First-principles data

crystal, symmetry, case, method, remark, result, measured
Gd₂O₄SiTe, "Pbcm, No. 57", at a temperature of 300 K, r2SCAN, -, lattice thermal conductivity 2.5 W/m-K; kL (no isotope scattering) 2.6 W/m-K; lattice thermal conductivity at a grain size of 100 nm 2.1 W/m-K; phononic thermal diffusivity 1.2 mm²/s; volumetric heat capacity at constant volume 2.10 MJ/(m³ K); mode-heat-capacity-weighted average anharmonic linewidth as a percentage of frequency 1.8, -
cesium iron oxide Cs₄FeO₃, "P1̄, No. 2", at a temperature of 300 K, r2SCAN+U+rVV10, -, lattice thermal conductivity 0.62 W/m-K; kL (no isotope scattering) 0.62 W/m-K; lattice thermal conductivity at a grain size of 100 nm 0.56 W/m-K; phononic thermal diffusivity 0.42 mm²/s; volumetric heat capacity at constant volume 1.47 MJ/(m³ K); mode-heat-capacity-weighted average anharmonic linewidth as a percentage of frequency 7.1, -
Gd₃O₃Sb, "C2/m, No. 12", at a temperature of 300 K, r2SCAN, -, lattice thermal conductivity 2.6 W/m-K; kL (no isotope scattering) 2.6 W/m-K; lattice thermal conductivity at a grain size of 100 nm 1.9 W/m-K; phononic thermal diffusivity 1.4 mm²/s; volumetric heat capacity at constant volume 1.90 MJ/(m³ K); mode-heat-capacity-weighted average anharmonic linewidth as a percentage of frequency 3.1, -
alpha-O₇Si₂Y₂, "P1̄, No. 2", at a temperature of 300 K, r2SCAN, -, lattice thermal conductivity 2.1 W/m-K; kL (no isotope scattering) 2.1 W/m-K; lattice thermal conductivity at a grain size of 100 nm 1.9 W/m-K; phononic thermal diffusivity 0.89 mm²/s; volumetric heat capacity at constant volume 2.36 MJ/(m³ K); mode-heat-capacity-weighted average anharmonic linewidth as a percentage of frequency 2.2, "O7Si2Y2 (C2/m): thermal conductivity = 6.5 W/(m K) (polycrystal, 295 K, TDTR on single grains)"
WMoSe4, P-3m1, at 600 K, r2SCAN+rVV10, -, lattice thermal conductivity along the a axis 26 W/m-K; lattice thermal conductivity κl in the b direction 26 W/m-K; lattice thermal conductivity along [001] 0.73 W/m-K, -
zinc aluminum sulfide Zn₅Al₂S₈, "I4̄m2, No. 119", at a temperature of 300 K, r2SCAN, -, lattice thermal conductivity 12 W/m-K; kL (no isotope scattering) 12 W/m-K; lattice thermal conductivity at a grain size of 100 nm 4.6 W/m-K; phononic thermal diffusivity 6.4 mm²/s; volumetric heat capacity at constant volume 1.82 MJ/(m³ K); mode-heat-capacity-weighted average anharmonic linewidth as a percentage of frequency 0.97, -
HfZr2Pt4Sb4, I-42m, at 300 K, r2SCAN, -, lattice thermal conductivity along the a axis 8.1 W/m-K; lattice thermal conductivity κl in the b direction 8.1 W/m-K; lattice thermal conductivity along [001] 8.1 W/m-K, -
strontium iridium oxide Sr₁₁Ir₄O₂₄, "I4₁/a, No. 88", at a temperature of 300 K, r2SCAN, -, lattice thermal conductivity 1.1 W/m-K; kL (no isotope scattering) 1.1 W/m-K; lattice thermal conductivity at a grain size of 100 nm 0.91 W/m-K; phononic thermal diffusivity 0.44 mm²/s; volumetric heat capacity at constant volume 2.41 MJ/(m³ K); mode-heat-capacity-weighted average anharmonic linewidth as a percentage of frequency 4.8, -
lutetium zirconium oxide Lu₂ZrO₅, "Cmcm, No. 63", at a temperature of 600 K, r2SCAN, -, lattice thermal conductivity 5.6 W/m-K; kL (no isotope scattering) 5.6 W/m-K; lattice thermal conductivity at a grain size of 100 nm 3.8 W/m-K; phononic thermal diffusivity 2.2 mm²/s; volumetric heat capacity at constant volume 2.59 MJ/(m³ K); mode-heat-capacity-weighted average anharmonic linewidth as a percentage of frequency 4.0, -
platinum chromium selenide Pt₂CrSe₆, "C2/m, No. 12", at a temperature of 600 K, r2SCAN+rVV10, "metallic, and in good metals electrons carry most of the heat; the lattice part leaves out scattering by electrons, so may be too high", lattice thermal conductivity 4.3 W/m-K; kL (no isotope scattering) 4.4 W/m-K; lattice thermal conductivity at a grain size of 100 nm 3.4 W/m-K; phononic thermal diffusivity 2.3 mm²/s; volumetric heat capacity at constant volume 1.88 MJ/(m³ K); mode-heat-capacity-weighted average anharmonic linewidth as a percentage of frequency 2.1, -
sodium copper gold arsenide Na₄CuAuAs₂, "C2/m, No. 12", at a temperature of 300 K, r2SCAN, -, lattice thermal conductivity along the a axis 1.5 W/m-K; lattice thermal conductivity κl in the b direction 1.3 W/m-K; lattice thermal conductivity along [001] 1.7 W/m-K, -
sodium gallium sulfide Na₃GaS₃, "P2₁/c, No. 14", at a temperature of 300 K, r2SCAN, -, lattice thermal conductivity 0.74 W/m-K; kL (no isotope scattering) 0.74 W/m-K; lattice thermal conductivity at a grain size of 100 nm 0.69 W/m-K; phononic thermal diffusivity 0.43 mm²/s; volumetric heat capacity at constant volume 1.72 MJ/(m³ K); mode-heat-capacity-weighted average anharmonic linewidth as a percentage of frequency 7.6, -
CaCrF5, C2/c, at 300 K, r2SCAN+U, -, lattice thermal conductivity along the a axis 3.6 W/m-K; lattice thermal conductivity κl in the b direction 2.1 W/m-K; lattice thermal conductivity along [001] 3.4 W/m-K, -
Ti2Ni2GaBi, I-42d, at 300 K, r2SCAN, -, lattice thermal conductivity along the a axis 9.1 W/m-K; lattice thermal conductivity κl in the b direction 9.1 W/m-K; lattice thermal conductivity along [001] 7.8 W/m-K, -
ZnGaAlTe4, I-4, at 600 K, r2SCAN+rVV10, -, lattice thermal conductivity along the a axis 2.5 W/m-K; lattice thermal conductivity κl in the b direction 2.5 W/m-K; lattice thermal conductivity along [001] 2.8 W/m-K, -
aluminum rhodium fluoride AlRhF₆, "R3̄, No. 148", at a temperature of 600 K, r2SCAN, -, lattice thermal conductivity along the a axis 7.8 W/m-K; lattice thermal conductivity κl in the b direction 7.8 W/m-K; lattice thermal conductivity along [001] 11 W/m-K, -